{"compound": "HfCrCSi", "space_group": "R3m", "method": "PBEsol", "density [g/cm³]": 8.749, "mean distance to the nearest neighbour [Å]": 2.183, "lattice constant a [Å]": 3.081, "lattice constant c [Å]": 18.74, "mean distance from the Hf site to its 3 nearest neighbours [Å]": 2.216}
{"compound": "InGa3N2AsP", "space_group": "Cm", "method": "r²SCAN", "volume [Å³/atom]": 16.9}
{"compound": "Rb2Sb2Fe2O7", "space_group": "P-3m1", "method": "r²SCAN", "magnetic moment [μB/atom]": 0.00}
{"compound": "MoSSe", "space_group": "P3m1", "method": "PBE+D3(BJ)", "volume [Å³/atom]": 18.4}
{"compound": "marcasite-type iron diphosphide", "space_group": "Pnnm", "method": "HSE06", "calculated smallest direct gap [eV]": 1.813}
{"compound": "hexagonal HfRuP", "method": "PBE", "density of states within about 0.2 eV of the Fermi level [states/eV per atom]": 0.585}
{"compound": "Zr3Si3N8", "space_group": "P-6", "method": "PET-OMat-S (machine-learned potential)", "volume [Å³/atom]": 13.8}
{"compound": "NbMoSe₃Te", "system": "atomically thin sheet", "method": "r²SCAN", "remark": "doubtful", "work function [eV]": 5.60}
{"compound": "ordered Ge₀.₅Si₀.₅O₂", "space_group": "P2₁2₁2", "system": "+1.2% (100) biaxial strain", "method": "HSE06@PBE", "calculated band gap [eV]": 4.87}
{"compound": "CrMoN2", "space_group": "R-3m", "method": "PBEsol", "remark": "not the ground state", "volume [Å³/atom]": 9.2}
{"compound": "Ni3Sn2Bi2", "space_group": "Cm", "system": "at 6 GPa", "method": "PBEsol", "calculated band gap [eV]": 0.00}
{"compound": "2H-NbS2", "space_group": "P63/mmc", "method": "rev-vdW-DF2", "remark": "without LO-TO splitting", "highest zone-center phonon [cm-1]": 388, "experiment": "NbS2 (3-layer polytype, R3m): highest zone-centre phonon 450 cm⁻¹ (Raman spectroscopy)"}
{"compound": "TiNbSi₂", "space_group": "R3̄m", "method": "PBEsol", "resistivity times mean free path, ρλ (in the basal plane) [10⁻¹⁶ Ω m²]": 12.31, "resistivity times mean free path, ρλ (along c) [10⁻¹⁶ Ω m²]": 18.21}
{"compound": "PtCrO2", "space_group": "C2/m", "system": "+1.2% uniaxial strain along [001]", "method": "PBEsol", "longest distance from Pt to its first shell of neighbours [Å]": 2.015, "mean transverse strain [%]": -0.457}
{"compound": "Na₅AgF₆", "space_group": "P2/m", "method": "PET-MAD-S 1.6 (machine-learned potential)", "bulk modulus [GPa]": 55}
{"compound": "GaAlBN₃", "space_group": "P3m1", "method": "PBE", "formation energy [eV/atom]": -0.70}
{"compound": "w-boron nitride", "space_group": "P6₃mc", "method": "SevenNet-0 (machine-learned potential)", "remark": "without LO-TO splitting", "highest zone-center phonon [cm-1]": 1375, "experiment": "BN (hexagonal, P63/mmc): highest zone-centre phonon 1370 cm⁻¹ (Lorentz oscillator parameters from literature infrared data)"}
{"compound": "NaCl-type tin antimonide", "system": "+1% (001) biaxial strain", "method": "r²SCAN", "volume [Å³/atom]": 29.5, "experiment": "unstrained SnSb (Fm-3m): volume 28.79 Å³/atom (diffraction)"}
{"compound": "ordered Sc₀.₅Ga₀.₅N", "space_group": "R3̄m", "method": "PET-OMAD-S+D3(BJ) (machine-learned potential)", "volume [Å³/atom]": 10.1}
{"compound": "CuPt-ordered Ga2PAs", "space_group": "R3m", "method": "PBE", "volume [Å³/atom]": 22.2}
{"compound": "GaAl₄P₃As₂", "space_group": "Imm2", "system": "(001) plane strained biaxially by +3%, remaining dimensions unchanged", "method": "PBE", "calculated band gap [eV]": 1.50}
{"compound": "TaVO₅", "space_group": "P2/m", "method": "PBE", "remark": "doubtful: it relaxed to a cell whose proportions differ from the given one's by over 8%", "volume [Å³/atom]": 16.0, "experiment": "TaVO5 (Pnma): volume 16.19 Å³/atom (diffraction)"}
{"compound": "cubic perovskite rubidium tantalate", "method": "PBEsol", "remark": "doubtful: it includes the strain energy of another functional's geometry", "energy relative to the Amm2 structure [meV/atom]": 0.42}
{"compound": "Cr4TiVC4", "space_group": "C2/m", "method": "r²SCAN", "density of states within about 0.2 eV of the Fermi level [states/eV per atom]": 0.875}
{"compound": "HfZr2VN4", "space_group": "Pmm2", "system": "-2.4% uniaxial strain along [010]", "method": "PBE", "density of states within about 0.2 eV of the Fermi level [states/eV per atom]": 0.470, "spin polarisation near the Fermi level [%]": 25.86, "largest spin moment on one atom [μB]": 1.385, "energy relative to the unstrained cell [meV/atom]": 11.65, "uniaxial stress, positive in tension [GPa]": -13.69}
{"compound": "Cs2LiInBr6", "space_group": "Fm-3m", "method": "PBE+D3", "lowest optical phonon at the zone centre (negative if imaginary) [cm⁻¹]": 34.53}
{"compound": "Ti₂MoGeSi₅", "space_group": "Cm", "method": "LDA", "density of states within about 0.2 eV of the Fermi level [states/eV per atom]": 0.420}
{"compound": "SrAuSi₃", "space_group": "I4mm", "system": "+0.75% (001) biaxial strain", "method": "PET-OMAD-S (machine-learned potential)", "lowest optical phonon at the zone centre (negative if imaginary) [cm⁻¹]": 98.10}
{"compound": "Y₃Sc₂GaN₆", "space_group": "P3m1", "system": "+1.6% (112̄0) biaxial strain", "method": "PW91", "electron effective mass [m_e]": 0.24}
{"compound": "hcp Pd", "space_group": "P63/mmc", "system": "started as hcp", "method": "PBE", "volume [Å³/atom]": 15.4, "experiment": "Pd (Fm-3m): volume 14.75 Å³/atom (diffraction)"}
{"compound": "B1 sodium bromide", "method": "PBE", "remark": "doubtful; without LO-TO splitting", "highest zone-center phonon [cm-1]": 122, "experiment": "NaBr (Fm-3m): highest zone-centre phonon 135 cm⁻¹ (film, far-infrared transmission)"}
{"compound": "MgSnN2", "space_group": "P-6m2", "method": "MACE-MPA-0 (machine-learned potential)", "bulk modulus [GPa]": 125}